[MACE-MPA-0 (machine-learned potential)] Cd2Be3O5 (I-4m2): B0 = 148 GPa
[PBEsol] ordered Zr0.5Ti0.5GeO4 (I-4), under biaxial strain of +1.2% in the (001) plane: mean atomic volume = 10.0 Å³/atom
[PBEsol] AuAgK2Se2 (P-6m2): Voigt–Reuss–Hill shear modulus = 16.45 GPa, Hill Young's modulus EH = 42.64 GPa, elastic constant C11 = 91.11 GPa, elastic constant C12 = 56.13 GPa, elastic constant C13 = 12.67 GPa, elastic constant C33 = 32.50 GPa
[r2SCAN] CdCaC2O6 (R-3): wavenumber of the lowest-lying optical phonon at the Brillouin zone centre (negative if imaginary) = 94.22 cm^-1, ⟨ε∞⟩ = 2.868, zero-frequency electronic refractive index (directional average) = 1.693, double refraction (ne − no) = -0.200
[M06-HF] In2NaAgTe4 (I-42m): theoretical lowest direct band-gap energy E_dir = 5.802 eV, 50th-percentile optical transition energy = 9.936 eV
[HSE06] ordered Si0.5Ge0.5 (P63mc): mean atomic volume = 21.4 Å³/atom
[HSE06@PBE] HBr phase III, under biaxial strain of +2.4% in the (001) plane: theoretical bandgap energy = 5.94 eV
[PBEsol+D3(BJ)] CClN (Pmmn), at p = 1.5 GPa (remark: without LO-TO splitting): highest-frequency Γ mode without LO–TO splitting = 2220 cm^-1 [experiment: CClN (Pmmn) at ambient pressure: highest zone-centre phonon = 2210 cm⁻¹ (polycrystal, 78 K, Raman)]
[HSE06] Ti5Au (P4/mmm): theoretical bandgap energy = 0.00 eV
[r2SCAN] Ni2Pd2CoFe5 (P4/mmm), under biaxial strain of -2% in the (001) plane: density of states N(E) averaged over approximately EF ± 0.2 eV = 0.602 states/eV per atom, degree of spin polarisation around EF = -56.46 %, max. atomic spin moment ms = 3.178 Bohr magnetons, average in-plane stress (tensile positive) = -3.778 GPa
[BEEF-vdW] SnMgSe2 (P4/mmm): E_f = -0.75 eV/atom
[r2SCAN] ordered Ga0.2Al0.8As0.8Sb0.2 (Imm2), under biaxial strain of -1.5% in the (001) plane (remark: doubtful): harmonic mean of the directional hole effective masses = 0.252 m_e
[PBEsol] CuV (P4/mmm): B0 = 188 GPa
[rev-vdW-DF2] Sn4NbS8Se2 (C2/m): E_f = -0.57 eV/atom
[PBEsol] Sm4SbSe3 (I4/mmm), under biaxial strain of -1% in the (001) plane: out-of-plane strain normal to (001) = 0.080 %
[SOGGA] ordered Cd0.5Mg0.5Se0.875Te0.125 (Pmm2): theoretical lowest direct band-gap energy E_dir = 1.141 eV